{"formula": "(010)-oriented Cd4S3Te surface", "sg": "Cm", "case": "4.2 Å film", "xc": "r2SCAN+rVV10", "ionisation energy [eV]": 6.2}
{"formula": "TiNi5Si", "sg": "P4/mmm", "case": "Fe substituting for Ni (12-fold site), 1 in 20", "xc": "r2SCAN", "substitutional energy [eV]": 1.1}
{"formula": "NbZrSb", "sg": "Pnma", "case": "neutral vacant Nb site, 24-atom cell", "xc": "SOGGA11", "mean density of states in a window of roughly ±0.4 eV centred on E_F [states/eV per atom]": 0.524}
{"formula": "SrBiO2Cl", "sg": "P21/m", "case": "neutral Cl interstitial, 30-atom cell", "xc": "OFR2", "calculated widest DOS gap near the Fermi level E_F [eV]": 3.270, "calculated energy separation between the highest filled and lowest empty states [eV]": 0.288, "expt.": "undoped SrBiO2Cl (Cmcm): band gap 3.5 eV (powder)"}
{"formula": "Mo2WS6", "sg": "Cm", "case": "2D sheet, 4 layers", "xc": "r2SCAN+D3(BJ)", "calculated band gap E_g [eV]": 1.0}
{"formula": "stishovite (SiO2)", "sg": "P42/mnm", "case": "Re substituting for Si, 1 in 16", "xc": "r2SCAN+D3(BJ)", "total spin moment m_s of the cell [μB]": 1, "largest on-site spin moment [μB]": 0.530}
{"formula": "(110)-oriented Zn3Cu2Ta surface", "sg": "P4/mmm", "case": "8.0 Å film", "xc": "HSEsol+SOC", "WF [eV]": 4.4}
{"formula": "MoAl5", "sg": "C2/c", "case": "Y substituting for Mo, 1 in 6", "xc": "PET-OMAD-S (machine-learned potential)", "substitutional energy [eV]": 1.5}
{"formula": "Ba5Au2O8", "sg": "I4/mmm", "case": "neutral O vacancy, 30-atom cell", "xc": "optB88-vdW", "calculated widest DOS gap near the Fermi level E_F [eV]": 0.996, "calculated energy separation between the highest filled and lowest empty states [eV]": 0.996}
{"formula": "SrAs2Se2S2", "sg": "P1", "xc": "DD-r2SCANH", "calculated band gap E_g [eV]": 2.1}
{"formula": "CrB-type ScSi", "sg": "Cmcm", "xc": "LDA", "mean density of states in a window of roughly ±0.4 eV centred on E_F [states/eV per atom]": 0.525}
{"formula": "Pb2SrO2Cl2", "sg": "C2/m", "case": "2D sheet, 2 layers", "xc": "HISS", "average electron effective mass [m_0]": 0.52}
{"formula": "ZnIr4Ca2P3", "sg": "P-4m2", "case": "neutral Zn on the P site (5-fold site), 30-atom cell, from the pure elements", "xc": "SG4", "remark": "doubtful: it includes the strain energy of another functional's geometry", "E_f [eV]": 1.5}
{"formula": "FeIr2Pt", "case": "(100) film, about 8 Å thick", "xc": "LDA", "magnetic moment [μB per atom]": 0.8}
{"formula": "(001)-oriented CoSb2-type IrN2 surface", "case": "9.3 Å film", "xc": "r2SCAN", "remark": "doubtful", "surface energy σ [J m-2]": 0.3}
{"formula": "HfCs2F4Cl2", "sg": "C2/m", "case": "Te atom occupying a Cl lattice site, 1 in 8", "xc": "LDA", "total spin moment m_s of the cell [μB]": 1.002, "largest on-site spin moment [μB]": 0.430}
{"formula": "(100)-oriented InAuPd4 surface", "sg": "C2/m", "case": "12.6 Å film", "xc": "LDA", "mean density of states in a window of roughly ±0.2 eV centred on E_F [states/eV per atom]": 0.615}
{"formula": "SnMn2S6", "sg": "C2/m", "case": "2D sheet, 1 layer", "xc": "PBEsol+SOC", "ionisation energy [eV]": 6.1}
{"formula": "(11-20)-oriented NiMg2Si surface", "sg": "P63/mmc", "case": "8.2 Å film", "xc": "r2SCAN", "WF [eV]": 4.1}
{"formula": "In2Pd3As", "sg": "Cmc21", "xc": "r2SCAN", "remark": "doubtful: it includes the strain energy of another functional's geometry", "enthalpy of formation [eV atom⁻¹]": -0.5}
{"formula": "Pd8AgZn2", "sg": "C2/m", "case": "neutral H interstitial, 33-atom cell, from the pure elements", "xc": "r2SCAN+SOC", "remark": "doubtful: it includes the strain energy of another functional's geometry", "E_f [eV]": 0.0}
{"formula": "Mn3Ge2", "sg": "R-3m", "xc": "PET-OMat-S (machine-learned potential)", "elastic stiffness coefficient c44 [GPa]": 59.08, "Poisson's ratio from the Hill-averaged bulk and shear moduli": 0.213, "longitudinal wave velocity of the polycrystalline aggregate [km/s]": 5.135, "polycrystalline transverse sound velocity [km/s]": 3.099, "Debye temperature from elastic constants [K]": 425.7}
{"formula": "GaIn3ScN5", "sg": "R3m", "xc": "PBEsol", "m_h* (harmonic average over directions) [m_0]": 0.530, "shear modulus (VRH average) [GPa]": 53.78, "E_VRH [GPa]": 143.6, "elastic stiffness coefficient c11 [GPa]": 236.0, "elastic stiffness coefficient c12 [GPa]": 105.7}
{"formula": "(001)-oriented α-VSr2O4 surface", "sg": "I4/mmm", "case": "6.3 Å film", "xc": "r2SCAN", "WF [eV]": 1.9}